Q: What does PBE give for nickel monosilicide (Pmmn)?
A: The cell volume per atom is 12 Å³/atom.
As measured, NiSi (Pnma) has a volume of 12.10 Å³/atom (diffraction).